First-principles data

Within DFT (PBE), Cs2SrBi3 [P63/mmc] is found to have a ΔH_f of -0.5 eV atom⁻¹.

La2PtSi2 [Cm] was studied in r2SCAN meta-GGA, where its ΔH_f equals -1.1 eV atom⁻¹.

BaLa2ZnS5 [I4/mcm] was studied in HSE06 hybrid DFT, where its computed energy band gap equals 2.3 eV.

RhSn [P63/mmc] was studied in r2SCAN meta-GGA, where its bulk modulus B_0 equals 147 GPa.

Be3B [P-3m1] was studied in DFT (PBE), where its density equals 2.10 g/cm3, its energy above the convex hull of competing phases equals 373 meV atom⁻¹, its cohesion energy equals 4.00 eV atom⁻¹ and its electronic density of states at the Fermi level N(E_F) equals 0.21 per eV per atom.

ScTi3Fe8 [P3m1] was studied in r2SCAN meta-GGA, where its site magnetic moment (max.) equals 2.59 μ_B, its magnetization equals 0.99 T and its magnitude of the spin polarisation P at the Fermi energy equals 14 %.

Within r2SCAN meta-GGA, AuInSe2 [I-42d] is found to have a density of 7.05 g/cm3, an energy above the convex hull of competing phases of 87 meV atom⁻¹, a cohesion energy of 3.10 eV atom⁻¹ and an electronic density of states at the Fermi level N(E_F) of 0.01 per eV per atom.

Pt6TlGe [I-42m] was studied in r2SCAN meta-GGA, where its modulus of elasticity in shear equals 28 GPa and its modulus of elasticity in tension equals 82 GPa.

NaPbIrF6 [P312] was studied in r2SCAN meta-GGA, where its computed energy band gap equals 2.4 eV.

Within r2SCAN+U, FePO4 [C2/c] is found to have a total magnetic moment per atom of 0.0 μB/atom.

Within DFT (PBE), Hf(TeO3)2 [P21/c] is found to have a V/N of 22 A^3/atom.

NaAlSi2O6 jadeite was studied in DD-r2SCANH, where its bandgap difference (lowest direct − fundamental, DD-r2SCANH) equals 0.00 eV.

Within r2SCAN meta-GGA, GdYSeS [R3m] is found to have a density of 6.47 g/cm3, an energy above the convex hull of competing phases of -6 meV atom⁻¹, a cohesion energy of 5.56 eV atom⁻¹ and an electronic density of states at the Fermi level N(E_F) of 0.35 per eV per atom.

TlSe-type In0.5Ga0.5Te [I4/mcm] (compare: elements) was studied in DFT (PBEsol), where its volume calculated with the PBEsol functional equals 28.46 A^3/atom and its E_form at the PBEsol level equals -0.265 eV atom⁻¹.

Within r2SCAN+U, MnAlCrO4 spinel [Imma] is found to have a density of 4.56 g/cm3 and an energy above the convex hull of competing phases of -4 meV atom⁻¹.

When BeAl2O4 (Pnma) is measured, the volume is 8.14 Å³/atom (diffraction). Within HSE06 hybrid DFT, BeAl2O4 [P63mc] is found to have a V/N of 8 A^3/atom.

Within r2SCAN+U, NaLaFeO4 [P4/nmm] (remark: the magnetic order is undecided) is found to have a site magnetic moment (max.) of 3.23 μ_B, a magnetization of 0.52 T, a magnitude of the spin polarisation P at the Fermi energy of 100 % and a magnetic energy difference ΔE = E_other − E_FM (lowest-energy other order) of 2 meV per magnetic atom.

Li3SbS4 [Cc] was studied in a learned potential, which relaxed it where DFT didn't, where its MLIP equilibrium volume V_0 equals 21.48 A^3/atom, its ML-potential formation energy at its own relaxed geometry equals -0.986 eV atom⁻¹ and its distance to the convex hull for the structure optimised solely with a machine-learnt potential equals 37 meV atom⁻¹.

Within r2SCAN+U+rVV10, RbMnCl4 [P21/c] is found to have a V/N of 27 A^3/atom.

Within r2SCAN+rVV10, Cs2GeN2 [C2/m] (spin-restricted) is found to have a ΔH_f of -0.2 eV atom⁻¹.

Experimentally, AgYTe2 (P3m1) has a density of 6.6 g/cm³ (trigonal, CuScS2 type, X-ray). Within HSE06 hybrid DFT, AgYTe2 [P3m1] is found to have a computed direct band gap of 2.48 eV, a density of 5.86 g/cm3 and an energy above the convex hull of competing phases of 11 meV atom⁻¹.

Within r2SCAN meta-GGA, CsNaCr2As2 [P4/nmm] is found to have a ΔH_f of -0.4 eV atom⁻¹.

Within r2SCAN meta-GGA, zeta-Mn2N [Pbcn] is found to have a total magnetic moment per atom of 0.0 μB/atom.

Within r2SCAN+U+rVV10, Rb2Mn2Pd3Br12 [P21/m] is found to have a V/N of 31 A^3/atom.